Calculated properties

RaAu2F6 (Immm) by DFT (r2SCAN) -> volume 18 A^3/atom
Mg₃IrNi₂In₃ (#189) by r²SCAN+rVV10 -> volume 17 A^3/atom
Cs₂NaRhCl₆ (#225) by DFT (PBEsol) -> average electron effective mass 0.70 m0
delafossite copper indium oxide (#166) by DFT (LDA) (remark: without LO-TO splitting) -> highest phonon wavenumber at q = 0 (without LO–TO splitting) 684 1/cm [observed: highest zone-centre phonon 678 cm⁻¹ (3-layer polytype, powder, Raman)]
MgZr₃ (#139), (001) in-plane biaxial strain of +1.5%, no out-of-plane cell relaxation by hybrid DFT (HSE06) (remark: doubtful) -> ⟨vF⟩ 2.695 10⁵ m/s
Cs₂Rb₂OIBr (#107) by DFT (PBEsol) -> transverse sound velocity vt of the polycrystalline aggregate 1.128 km/s, elastic-constant Debye temperature TD 109.9 K
CaGeP2 (I-42d) by DFT (r2SCAN) -> volumetric mass density 3.146 g/cc, mean NN distance 2.455 Å, unit cell dimension a 6.682 Å, lattice parameter c 8.260 Å, average distance from the Ca site to its 4 nearest neighbors 2.896 Å
CsKPdO₂ (#12) by DFT (r2SCAN) -> theoretical minimum direct band gap 1.720 eV
GaAlSb2 (P2/m) by PET-OMAD-S (machine-learned potential) (remark: without LO-TO splitting) -> highest phonon wavenumber at q = 0 (without LO–TO splitting) 369 1/cm
Ba₄SrTe₅ (#139) by rev-vdW-DF2 (remark: doubtful) -> average electron effective mass 0.30 m0
KMgSb (#194) by DFT (PBEsol) (remark: doubtful: two programs disagree under PBEsol) -> lowest zone-center optical phonon frequency (negative if imaginary) 27.75 1/cm
SbGa₃N₃As (#156) by SCAN+rVV10 -> density of electronic states g(E) within roughly 0.2 eV on either side of the Fermi level 0.213 states/eV per atom
HfTaNi2Ge4 (P4mm) by DFT (PBEsol) -> formation enthalpy -0.5 eV atom⁻¹
W₂NiAl₃ (#166) by DFT (PBEsol) -> bulk modulus B0 208 GPa
Al₇P₂As₃Sb₂ (#160) by DFT (PBEsol) -> volume 24 A^3/atom
In₅Sb₃Te₃ (#25) by DFT (r2SCAN) -> theoretical band gap 0.3 eV
Ta₄CO (#12) by hybrid DFT (HSE06) -> theoretical band gap 0.0 eV
Na₃TaSe₄ (#121) by HISS -> directional harmonic mean hole mass ⟨1/mh*⟩⁻¹ 2.904 m0
AlB2-type NbB2 (P6/mmm), +2.4% shear strain between [11-20] and [0001] by DFT (r2SCAN) -> theoretical band gap 0.0 eV [observed: unstrained NbB2 (AlB2 type, P6/mmm): band gap 0 eV (a metal, no gap)]
Ca₃CuAl₃Si₂ (#189) by DFT (PBEsol) -> volume 19 A^3/atom
Y₃AlSb₄ (#160) by DFT (PBEsol) (remark: doubtful) -> directional harmonic mean hole mass ⟨1/mh*⟩⁻¹ 1.136 m0
Ga₄Al₂AsP₅ (#8) by DFT (PBEsol) -> directional harmonic mean hole mass ⟨1/mh*⟩⁻¹ 0.300 m0, isotropic shear modulus μ (Hill approximation) 47.66 GPa, polycrystalline Young's modulus (Hill) 119.9 GPa, maximum phonon frequency at Γ (simulation cell) 437.7 1/cm, energy relative to the composition-weighted average of Ga₂AlP₃ and Ga₂AlAs₃ in their Cmc21 forms 5.447 meV atom⁻¹, Poisson's ratio (Hill) 0.258
Al₂GeSe (#122), (001) in-plane biaxial strain of +3%, no out-of-plane cell relaxation by DFT (r2SCAN) (remark: without LO-TO splitting) -> highest phonon wavenumber at q = 0 (without LO–TO splitting) 371 1/cm
BaCa₅Sr₂Ta₄O₁₈ (#174) by DFT (PBEsol) -> average ε∞ 3.705, polarization-averaged long-wavelength refractive index 1.925, birefringence (ne − no) -0.139